BiCrSrPbSe6 [F-43m, #216], fixed BaSrCrBiSe6 cell by WC => calculated VBM–CBM gap 0.0 eV
InScSe2Te, two-dimensional crystal by HSE06 (remark: doubtful) => EA 5.2 eV
Ni3Co3FeMn [P4mm, #99] by PBE => DOS near EF (about ±0.2 eV) 1.060 states/eV per atom, degree of spin polarisation around EF -23.13 %, largest local magnetic moment (spin contribution) 3.004 Bohr magnetons
W4Se7Te [P3m1, #156], under biaxial strain of -4.5% in the (0001) plane by PBE+D3(BJ) => volume per atom 19 Å³ per atom
Al2Ga2AsSb3 [R3m, #160], under uniaxial strain of -1.5% in the [0001] direction by PET-OMat-S (machine-learned potential) => lowest zone-centre optic mode frequency (negative when imaginary) 36.60 1/cm
3C-gallium phosphide by GW (G0W0@PBE) => calculated VBM–CBM gap 2.2 eV [measured: band gap = 2.35 eV (zincblende, 0 K)]
TaHfC2 [C2/m, #12], C2/m-ordered by PET-OMAD-S (machine-learned potential) => shear modulus (VRH average) 168.7 GPa, modulus of elasticity (Hill average) 418.5 GPa, highest phonon frequency at q = 0 for the cell used in the calculation 665.1 1/cm, configurational energy (Cm ordering taken as zero) 2.817 meV/atom, Poisson's ratio (Voigt–Reuss–Hill average) 0.240, longitudinal sound velocity vl (polycrystalline) 5.971 km/s [measured: TaHfC2 (alloy, Fm-3m): Young's modulus = 549 GPa (95.7% dense)]
CdTeMoO6 [P-42_1m, #113], ε_biax = -4.5% in the (001) plane, all other strains zero by rev-vdW-DF2 => mean nearest-neighbour (NN) spacing 1.874 Å, min. Mo–1NN distance 1.736 Å, longest Mo bond length in the first coordination shell 1.837 Å
TiSiO4 (titanium orthosilicate) [Cmmm, #65], under biaxial strain of +0.8% in the (010) plane by rigid-ion Morse (force field) => volume per atom 9 Å³ per atom
SnCu2Ag [Pmm2, #25] by PET-OMat-S (machine-learned potential) => lowest zone-centre optic mode frequency (negative when imaginary) 44.03 1/cm
W3Ti3C5 [Cm, #8], under biaxial strain of +1.6% in the (001) plane by PBEsol => volume per atom 11 Å³ per atom
V2Ca2BaO7 [Cmcm, #63] by PBE+U => lattice constant a 19.22 Å, lattice parameter b 5.655 Å, unit-cell edge length c 5.629 Å
B1 cesium chloride by r2SCAN+D3(BJ) => volume per atom 42 Å³ per atom [measured: volume = 43.24 Å³/atom (diffraction)]
AlGaPAs [Pmm2, #25], under uniaxial strain of -1.6% in the [010] direction by GFN1-xTB (tight binding) => energy difference ΔE with respect to the unstrained lattice 1.670 meV/atom, uniaxial stress (tension positive) -1.542 GPa
SnPbSSe [Amm2, #38], pressure: 4 GPa by PBEsol => calculated VBM–CBM gap 0.3 eV
In2TeS [R-3m] by r2SCAN => DOS near EF (about ±0.2 eV) 0.483 states/eV per atom, average Fermi velocity 6.973 10⁵ m/s
Zn5Mn5B2 [C2, #5] by PBE => formation energy 0.3 eV/atom
OsTiSr2S6 [I4/m, #87] by PBE => volume per atom 21 Å³ per atom
β-AlGaO3 [C2/m, #12], under uniaxial strain of +3% in the [010] direction by PBE => lattice constant a 12.08 Å, lattice parameter b 3.117 Å, unit-cell edge length c 5.771 Å, mass per unit volume 4.552 g/cc, mean nearest-neighbour (NN) spacing 1.828 Å, min. Ga–1NN distance 1.975 Å
In3P2Sb [Imm2, #44] by PBE => formation energy -0.2 eV/atom
ScGaSi2O7 [C2] by LDA (remark: doubtful: it includes the strain energy of another functional's geometry) => formation energy -3.1 eV/atom
H2CdO2 [P-3m1, #164], under biaxial strain of -2.4% in the (0001) plane by PET-OMAD-S+D3(BJ) (machine-learned potential) => volume per atom 9 Å³ per atom [measured: unstrained H2CdO2 (Cm): volume = 9.85 Å³/atom (diffraction)]
WOSe [P-6m2, #187], under uniaxial strain of -4.5% in the [0001] direction by rev-vdW-DF2 (remark: without LO-TO splitting) => ω_max(Γ) 674 1/cm
LaYO3 (lanthanum yttrium oxide) [P3m1, #156] by HSE06 => calculated VBM–CBM gap 5.5 eV